KCu4(PO4)3 (P-1): calculated and measured properties

Volume. Calculations give 11.86 Å³/atom with r2SCAN+U and 11.87 Å³/atom with r²SCAN. Measurements give 11.85 Å³/atom (diffraction).